Computed values

compound, space group, case, theory, remark, volume per atom [Å^3/atom], lab value
cubic dititanium carbide, -, ε_biax = -2% in the (001) plane, DFT (PBE), -, 13.2, -
fcc platinum, -, external pressure of 4.5 GPa, DFT (PBE), -, 15.3, Pt (Fm-3m) at ambient pressure: volume = 15.08 Å³/atom (diffraction)
Cr3NaN, P-4m2, -, DFT (PBEsol), -, 12.6, -
Sb4S3Te3, C2/m, -, r²SCAN+D3(BJ), -, 29.2, -
PbGeBiAs, R3m, ε_biax = +0.75% in the (10-10) plane, DFT (LDA), -, 27.4, -
KScHf2O6, Amm2, -, PW91, -, 14.0, -
CdCu3O4, Pm, -, PET-OMat-S (machine-learned potential), -, 12.5, -
Ge3Si, P3m1, -, rVV10, -, 23.3, -
AlInO3, R3c, -3% uniaxial strain parallel to [11-20], DFT (LDA), -, 9.8, -
RuCo2PtSi8, Pmmm, -, MACE-MPA-0 (machine-learned potential), -, 14.2, -
stannic chloride, P2/c, -, vdW-DF-cx, -, 25.7, -
La2ZnGe3Si3, Amm2, -, DFT (PBEsol), -, 20.6, -
Ge2N2O, Cmc2_1, ε_biax = +2% in the (001) plane, PET-OMAD-S (machine-learned potential), -, 14.3, unstrained Ge2N2O (Cmc21): volume = 13.68 Å³/atom (diffraction)
iron monoantimonide, P6_3/mmc, -, DFT (PBE), doubtful, 17.1, -
NbSiC2, P3m1, +2.4% uniaxial strain parallel to [0001], DFT (PBEsol), -, 12.2, -
TaWTiN3, P-6, -, MACE-MPA-0 (machine-learned potential), -, 10.7, -